Calculated properties

Within PBEsol, niobium arsenide [I4₁md] (-3% biaxial strain in the (100) plane) is found to have a unit-cell parameter c of 11.24 Å, a crystallographic density Dx of 8.387 g cm⁻³, a mean nearest-neighbour (NN) spacing of 2.576 Å, a shortest Nb–neighbor distance in the first coordination shell of 2.561 Å, a longest Nb–neighbour distance in the first coordination sphere of 2.593 Å and a (100) out-of-plane strain of 3.062 %. As measured, unstrained NbAs (tetragonal NbAs-type, I41md) has a = 3.452, c = 11.673 Å (300 K, powder XRD). As measured, unstrained NbAs (tetragonal, I41md) has a density of 7.93 g/cm³.